* B-Gd2O3: HSE06 maximum on-site magnetic moment 6.86 μB, saturation magnetization 0.00 T, magnetic energy difference ΔE = E_other − E_FM (lowest-energy other order) -2 meV per magnetic atom
* MoU2 [Fmmm, orthorhombic]: r2SCAN maximum on-site magnetic moment 0.12 μB, saturation magnetization 0.00 T, unsigned degree of spin polarisation at E_F 0.0 %, magnetic energy difference ΔE = E_other − E_FM (lowest-energy other order) -9 meV per magnetic atom
* F6OV4 [P4/mmm, tetragonal]: r2SCAN+U maximum on-site magnetic moment 2.14 μB, saturation magnetization 0.00 T, magnetic energy difference ΔE = E_other − E_FM (lowest-energy other order) -189.3 meV per magnetic atom
* Fe2N [Pnnm, orthorhombic]: PBE maximum on-site magnetic moment 1.65 μB, saturation magnetization 0.00 T, unsigned degree of spin polarisation at E_F 0.0 %, magnetic energy difference ΔE = E_other − E_FM (lowest-energy other order) -13 meV per magnetic atom; vs measured: Fe2N (Pbcn): ordered moment 0.06 μB (for Fe, average moment per Fe); Fe2N (ζ, Pbcn): saturation moment per atom 0.033 μB (0 K)
* Br4MnW [P1, triclinic]: r2SCAN+U+rVV10 maximum on-site magnetic moment 4.46 μB, saturation magnetization 0.00 T, magnetic energy difference ΔE = E_other − E_FM (lowest-energy other order) -262.2 meV per magnetic atom
* MnPt3 [P6_3/mmc, hexagonal]: r2SCAN maximum on-site magnetic moment 4.09 μB, saturation magnetization 0.93 T, unsigned degree of spin polarisation at E_F 20 %, magnetic energy difference ΔE = E_other − E_FM (lowest-energy other order) 27 meV per magnetic atom; vs measured: MnPt3 (Cu3Au (L1_2) type, Pm-3m): saturation magnetisation 0.804 T (80 K); MnPt3 (Pm-3m): ordered moment 3.6 μB (for Mn)
* NiMoF6 [R-3]: r2SCAN+U maximum on-site magnetic moment 1.75 μB, saturation magnetization 0.00 T, magnetic energy difference ΔE = E_other − E_FM (lowest-energy other order) -27 meV per magnetic atom
* FeMoO3 [P-1, triclinic]: r2SCAN+U maximum on-site magnetic moment 3.38 μB, saturation magnetization 0.00 T, magnetic energy difference ΔE = E_other − E_FM (lowest-energy other order) -71 meV per magnetic atom
* Fe2VO4 [Imm2]: r2SCAN maximum on-site magnetic moment 3.61 μB, saturation magnetization 0.32 T; vs measured: Fe2VO4 (spinel, Fd-3m): saturation moment per atom 0.109 μB (4 K)
* Ca2Co3Ge5 [Ibam, orthorhombic]: r2SCAN maximum on-site magnetic moment 1.02 μB, saturation magnetization 0.08 T, unsigned degree of spin polarisation at E_F 3 %, magnetic energy difference ΔE = E_other − E_FM (lowest-energy other order) 2 meV per magnetic atom
* BiFeO3 [Pbam, orthorhombic]: PBE+U maximum on-site magnetic moment 3.64 μB, saturation magnetization 0.00 T, magnetic energy difference ΔE = E_other − E_FM (lowest-energy other order) -281 meV per magnetic atom; vs measured: BiFeO3 (R3c): saturation magnetisation 0.03213 T (298 K, weak ferromagnetism of thin film, fields up to 10 kOe, VSM); BiFeO3 (R3c): ordered moment 3.9 μB (for Fe, give or take 0.2, including the spin that spreads onto neighbouring oxygen, at 5 K, by inelastic neutron scattering, on a single crystal)
* GaHMn3 [P4mm, tetragonal]: PBE maximum on-site magnetic moment 2.10 μB, saturation magnetization 0.00 T, unsigned degree of spin polarisation at E_F 0.0 %, magnetic energy difference ΔE = E_other − E_FM (lowest-energy other order) -41 meV per magnetic atom
* Cr3FeS6 [P-1, triclinic]: r2SCAN maximum on-site magnetic moment 3.46 μB, saturation magnetization 0.26 T, magnetic energy difference ΔE = E_other − E_FM (lowest-energy other order) -109 meV per magnetic atom
* TiFe2Co5 [I4/mmm]: r2SCAN maximum on-site magnetic moment 3.04 μB, saturation magnetization 1.69 T, unsigned degree of spin polarisation at E_F 74 %, magnetic energy difference ΔE = E_other − E_FM (lowest-energy other order) 133.2 meV per magnetic atom
* Zn4FeScO7 [R3m]: r2SCAN+U maximum on-site magnetic moment 3.75 μB, saturation magnetization 0.00 T, magnetic energy difference ΔE = E_other − E_FM (lowest-energy other order) -243 meV per magnetic atom
* F6MnZr [Imma, orthorhombic]: r2SCAN maximum on-site magnetic moment 4.10 μB, saturation magnetization 0.00 T, magnetic energy difference ΔE = E_other − E_FM (lowest-energy other order) -19 meV per magnetic atom
* CeNi9Si4 [I4/mcm]: r2SCAN maximum on-site magnetic moment 0.60 μB, saturation magnetization 0.00 T, unsigned degree of spin polarisation at E_F 0.0 %, magnetic energy difference ΔE = E_other − E_FM (lowest-energy other order) -7 meV per magnetic atom
* CsMoO8P2 [P2_1/c, monoclinic]: r2SCAN+U (remark: the magnetic order is undecided) maximum on-site magnetic moment 0.43 μB, saturation magnetization 0.06 T
* Au3Fe4Pt9 [P4/mmm, tetragonal]: r2SCAN maximum on-site magnetic moment 3.63 μB, saturation magnetization 0.00 T, unsigned degree of spin polarisation at E_F 0.0 %, magnetic energy difference ΔE = E_other − E_FM (lowest-energy other order) -72 meV per magnetic atom
* AsCa2Cl5Mn2 [P-3m1, trigonal]: r2SCAN+U+rVV10 maximum on-site magnetic moment 4.21 μB, saturation magnetization 0.00 T
* B6Pt3Ti8 [Cmmm, orthorhombic]: r2SCAN maximum on-site magnetic moment 0.54 μB, saturation magnetization 0.00 T, unsigned degree of spin polarisation at E_F 0.0 %, magnetic energy difference ΔE = E_other − E_FM (lowest-energy other order) -8 meV per magnetic atom
* AuMn2NiSn2 [P-4m2, tetragonal]: r2SCAN maximum on-site magnetic moment 4.02 μB, saturation magnetization 0.82 T, unsigned degree of spin polarisation at E_F 11 %, magnetic energy difference ΔE = E_other − E_FM (lowest-energy other order) 32 meV per magnetic atom
* Cd2GdPt4 [I4/mmm, tetragonal]: r2SCAN maximum on-site magnetic moment 7.02 μB, saturation magnetization 0.64 T, unsigned degree of spin polarisation at E_F 2 %, magnetic energy difference ΔE = E_other − E_FM (lowest-energy other order) 3 meV per magnetic atom
* Cs4MnPbSe4 [I222, orthorhombic]: PBE maximum on-site magnetic moment 4.14 μB, saturation magnetization 0.00 T, magnetic energy difference ΔE = E_other − E_FM (lowest-energy other order) -1 meV per magnetic atom
* Ba4Ni3O9 [P-6m2]: r2SCAN+U maximum on-site magnetic moment 1.65 μB, saturation magnetization 0.00 T, magnetic energy difference ΔE = E_other − E_FM (lowest-energy other order) -1 meV per magnetic atom
* F6NaV2 [P312, trigonal]: r2SCAN+U maximum on-site magnetic moment 2.20 μB, saturation magnetization 0.55 T, magnetic energy difference ΔE = E_other − E_FM (lowest-energy other order) 7.3 meV per magnetic atom
* 3C-BaO3Ru: r2SCAN maximum on-site magnetic moment 1.20 μB, saturation magnetization 0.39 T, unsigned degree of spin polarisation at E_F 60 %; vs measured: saturation moment per atom 0.16 μB (3C cubic perovskite)
* Eu(OH)Cl·2H2O [P2_1, monoclinic]: r2SCAN+rVV10 (remark: the magnetic order is undecided) maximum on-site magnetic moment 6.74 μB, saturation magnetization 0.71 T, magnetic energy difference ΔE = E_other − E_FM (lowest-energy other order) 0.0 meV per magnetic atom
* Fe(OH)3 [R-3]: r2SCAN+rVV10 maximum on-site magnetic moment 3.91 μB, saturation magnetization 0.00 T, magnetic energy difference ΔE = E_other − E_FM (lowest-energy other order) -205 meV per magnetic atom
* BaF4Mo [I4/mcm, tetragonal]: r2SCAN+U (remark: the magnetic order is undecided) maximum on-site magnetic moment 2.23 μB, saturation magnetization 0.43 T, magnetic energy difference ΔE = E_other − E_FM (lowest-energy other order) 0.0 meV per magnetic atom
* Bi2IrLu4 [I4/mcm, tetragonal]: r2SCAN (remark: the magnetic order is undecided) maximum on-site magnetic moment 0.06 μB, saturation magnetization 0.04 T, unsigned degree of spin polarisation at E_F 27 %, magnetic energy difference ΔE = E_other − E_FM (lowest-energy other order) 2 meV per magnetic atom
* GdLaPd6 [Fm-3m, cubic]: r2SCAN (remark: the magnetic order is undecided) maximum on-site magnetic moment 7.03 μB, saturation magnetization 0.00 T, unsigned degree of spin polarisation at E_F 0.0 %, magnetic energy difference ΔE = E_other − E_FM (lowest-energy other order) -2 meV per magnetic atom